* monoclinic TeBr3 (#8): PET-OMAD-S+D3(BJ) (machine-learned potential) formation energy per atom -0.57 eV per atom
* Ruddlesden-Popper Zr3Ba4S10 (#139): PBE0+SOC computed VBM–CBM gap 1.87 eV
* monoclinic ZnCd3Mg2S6 (#10), -3% uniaxial strain along [001], other dimensions held: DFT (r2SCAN) (remark: doubtful: the cell's symmetry or starting geometry may have kept it from a lower structure) mean nearest-neighbour distance 2.616 angstrom, distance from cadmium to the closest atom in its first coordination shell 2.626 angstrom, distance from cadmium to the furthest atom in its first coordination sphere 2.667 angstrom
* tetragonal Ni3Co3FeMn (#99), +2.4% biaxial strain in the (001) plane: PET-OMat-S (machine-learned potential) strain energy 6.521 meV/atom, mean in-plane stress (negative in compression) 3.652 GPa
* rhombohedral CdAg2AuSc4 (#166), +3% uniaxial strain along [0001]: DFT (PBEsol) cell volume per atom 19.9 Å3/atom
* Fe2Co3 (P3m1), -2% uniaxial strain along [0001]: DFT (PBEsol) lattice parameter a 2.474 angstrom, lattice parameter c 20.07 angstrom, density ρ 9.007 g/cc, mean nearest-neighbour distance 2.438 angstrom, distance from iron to the closest atom in its first coordination shell 2.458 angstrom, distance from iron to the furthest atom in its first coordination sphere 2.543 angstrom
* tetragonal Pt3Ni (#129): PET-OMat-S (machine-learned potential) cell volume per atom 14.4 Å3/atom
* Sc3Ni4Zn2 (C2/m): PET-OMat-S (machine-learned potential) lowest q = 0 optical phonon frequency ν_opt (minus sign if imaginary) 69.92 1/cm
* Mg2GaBiO6 (R3): MACE-MPA-0 (machine-learned potential) formation energy per atom -1.97 eV per atom
* hexagonal NiSrO3 (#186), -1.5% biaxial strain in the (11-20) plane: WC (remark: doubtful) directionally averaged hole effective mass (harmonic mean) 3.567 m₀
* Ti2NbWC3 (Cm), +2.4% biaxial strain in the (001) plane, other dimensions held: DFT (r2SCAN) strain energy 20.84 meV/atom, mean in-plane stress (negative in compression) 11.52 GPa
* In4B2P5Sb (P3m1): PET-OMat-S (machine-learned potential) elastic stiffness constant C11 61.36 GPa, elastic stiffness constant C12 36.94 GPa, elastic stiffness constant C13 71.80 GPa, elastic stiffness constant C33 99.76 GPa, elastic stiffness constant C44 18.43 GPa
* cubic In6Zr (#225): hybrid DFT (HSE06) compression modulus 59 GPa
* triclinic C20H10N2 (#2), at 2 GPa: DFT-LDA cell volume per atom 8.4 Å3/atom; vs experimental value: C20H10N2 (P-1) at ambient pressure: volume 10.24 Å³/atom (100 K, diffraction)
* orthorhombic HNiS2 (#31): r2SCAN+rVV10 formation energy per atom -0.37 eV per atom
* trigonal Hg4SnS5 (#156): PET-OMAD-S (machine-learned potential) (remark: without LO-TO splitting) top zone-centre optical mode 277 1/cm